When NaMgSb in P4/nmm, tetragonal is calculated with GW (G0W0 from r2SCAN), the calculated bandgap energy is 2.08 eV.
We ran r2SCAN+rVV10 on C18H12N4 in P-1, triclinic and found that its calculated bandgap energy is 1.62 eV.
When Y2GeSi2 in Immm is calculated with DFT-r2SCAN, the calculated bandgap energy is 0.00 eV.
When ZnS in P3m1, trigonal is calculated with DFT-r2SCAN, the calculated bandgap energy is 2.73 eV. In experiments on ZnS (phase not stated), the band gap is 3.68 eV (300 K).
When FeV5O12 in P1 is calculated with DFT-HSE06, the calculated bandgap energy is 0.79 eV.
When CuGaTiTe3 in P21/m, monoclinic is calculated with DFT-HSE06, the calculated bandgap energy is 0.11 eV.
When Tl3BiNp2O9 in P-3m1, trigonal is calculated with DFT-r2SCAN, the calculated bandgap energy is 1.71 eV.
We ran DFT-HSE06 on CuNi2Ti3(PO4)6 in P1 and found that its calculated bandgap energy is 3.42 eV.
We ran DFT-HSE06 on Cs3Tm11Te18 in C2/m, monoclinic (remark: 4f levels left out) and found that its calculated bandgap energy is 1.47 eV.
When C24H16N2 in P-1, triclinic is calculated with DFT-HSE06, the calculated bandgap energy is 2.24 eV.
We ran DFT-HSE06 on Ba3SrBr8 in I4/mmm, tetragonal and found that its calculated bandgap energy is 5.56 eV.
We ran DFT-HSE06 on Ca2Ta2O7 in P21, monoclinic and found that its calculated bandgap energy is 4.92 eV.
We ran DFT-HSE06 on BaBeO2 in P3121 and found that its calculated bandgap energy is 5.80 eV.
When Ca6In5Al in Cmmm, orthorhombic is calculated with DFT-r2SCAN, the calculated bandgap energy is 0.00 eV.
We ran DFT-HSE06 on La2NiHfS5 in Cmc21, orthorhombic and found that its calculated bandgap energy is 0.43 eV.
We ran DFT-HSE06 on BaSrZnTe3 in Pnma, orthorhombic and found that its calculated bandgap energy is 2.05 eV.
We ran DFT-HSE06 on Sr3PoO6 in P21/c and found that its calculated bandgap energy is 3.49 eV.
We ran DFT-HSE06 on Sr3LaP3 in P213, cubic and found that its calculated bandgap energy is 1.83 eV.
We ran DFT-r2SCAN on Ba8AgAu4 in C2/m, monoclinic and found that its calculated bandgap energy is 0.00 eV.
We ran DFT-HSE06 on Ba2CoF6 in Cmce, orthorhombic and found that its calculated bandgap energy is 5.21 eV.
When CdSn2O2Br2 in C2/m, monoclinic is calculated with DFT-HSE06, the calculated bandgap energy is 2.77 eV.
When Rb2Mg5P4 in Cmcm, orthorhombic is calculated with DFT-HSE06, the calculated bandgap energy is 2.70 eV.
We ran DFT-HSE06 on K2NaLiO2 in Ibam, orthorhombic and found that its calculated bandgap energy is 4.27 eV.
When Nd3GaO6 in Cmc21 is calculated with DFT-HSE06 (remark: 4f levels left out), the calculated bandgap energy is 5.29 eV.
When Cs2SrHgF6 in Fm-3m, cubic is calculated with DFT-HSE06, the calculated bandgap energy is 5.31 eV.
When GdFeO3-type BiRhO3 is calculated with GW (G0W0 from r2SCAN), the calculated bandgap energy is 1.22 eV. As measured, it has a band gap of 1.3 eV (powder, diffuse reflectance).
We ran DFT-HSE06 on CoNi3Rh3 in P63/m, hexagonal and found that its calculated bandgap energy is 0.00 eV.
We ran DFT-HSE06 on Bi2Ge2Se5 in P-3m1, trigonal and found that its calculated bandgap energy is 0.79 eV.
When BiSbOSe2 in P4/nmm, tetragonal is calculated with DFT-HSE06, the calculated bandgap energy is 0.14 eV.
We ran DFT-HSE06 on Rb4BeAs2 in R-3m and found that its calculated bandgap energy is 1.44 eV.
We ran DFT-HSE06 on Tl4YCl7 in C2/m, monoclinic and found that its calculated bandgap energy is 3.90 eV.
When RuIn3 in P42/mnm, tetragonal is calculated with DFT-HSE06, the calculated bandgap energy is 0.56 eV.